Simulation summary

r2SCAN+U run on monoclinic Ni3Mo2O8(TeO3) (C2/m, No. 12) finished: volume per atom = 12 Å^3/atom; vs observed: volume = 12.08 Å³/atom (293 K, diffraction)
r2SCAN+U run on orthorhombic Tl2MoF5 (Pnma, No. 62) finished: volume per atom = 18 Å^3/atom
r2SCAN meta-GGA run on rhombohedral Ge2TeSe (R-3m, No. 166) finished: volume per atom = 24 Å^3/atom
r2SCAN meta-GGA run on half-Heusler ZrPtSn finished: volume per atom = 22 Å^3/atom
r2SCAN+D4 run on C2ONSF (Pca21) finished: volume per atom = 16 Å^3/atom; vs observed: volume = 16.83 Å³/atom (diffraction)
r2SCAN+rVV10 run on tetragonal Mg2CdZn2Te5 (I-4m2, No. 119) finished: volume per atom = 31 Å^3/atom
r2SCAN meta-GGA run on Sc2Ni21B6 (Fm-3m) finished: volume per atom = 10 Å^3/atom; vs observed: volume = 10.25 Å³/atom (293 K, diffraction)
r2SCAN+rVV10 run on monoclinic Ge2SeS (P2_1/m, No. 11) finished: volume per atom = 22 Å^3/atom